wurtzite GaP (space group P63mc), +3% biaxial strain in the (11-20) plane
functional: PET-MAD-S 1.6 (machine-learned potential)
lowest zone-centre optic mode frequency (negative when imaginary): 86.69 cm-1

TiO$_2$ (space group Fd-3m), external pressure of 1.5 GPa
functional: HSE
calculated smallest direct gap: 4.922 eV
expt.: TiO2 (anatase, I41/amd) at ambient pressure: smallest direct gap = 3.98 eV (experiment quoted from earlier work)

Cd$_2$TeS (space group P4/mmm)
functional: r²SCAN
bulk elastic modulus: 65 GPa

SnO$_2$ (space group Cc)
functional: DFT-LDA
calculated E$_{gap}$: 2.01 eV
expt.: SnO2 (rutile, P42/mnm): band gap = 3.54 eV (298 K, direct)

GeHf$_2$N$_4$ (space group Pm)
functional: r²SCAN
electron effective mass: 0.42 m_0

ferberite (FeWO$_4$) (space group P2/c), spin-polarized, FM
functional: LAK
DOS near E$_F$ (about ±0.4 eV): 0.420 states/eV per atom
spin polarisation of the electronic states near the Fermi level: -99.29 %
highest spin moment of any atom: 3.779 Bohr magnetons
expt.: FeWO4 (P2/c): ordered moment = 4.75 μB (for Fe, 30 K, neutron powder diffraction)

Co2PtNi (space group C2/m), +3.6% biaxial strain in the (001) plane, other dimensions held
functional: GGA-PBEsol
remark: doubtful
strain energy E$_s$: 47.04 meV per atom

PdPtGeSi (space group Pm), at 7.5 GPa
functional: PET-OMAD-S (machine-learned potential)
mean atomic volume: 14.7 Å3/atom

α-SnO (space group P4/nmm), -1% biaxial strain in the (001) plane
functional: PBE+D3(BJ)
mean atomic volume: 17.2 Å3/atom
expt.: unstrained SnO (P4/nmm): volume = 17.46 Å³/atom (diffraction)

Zn$_6$S$_4$SeTe (space group P3m1)
functional: GGA-PBE
remark: doubtful: the gap is so narrow that the bands may be crossed or inverted
calculated smallest direct gap: 0.140 eV

Si$_2$GeC (space group Cm), external pressure of 16 GPa
functional: GGA-PBEsol
DOS near E$_F$ (about ±0.2 eV): 0.194 states/eV per atom

rock salt CsH
functional: GGA-PBEsol
static relative permittivity: 9.7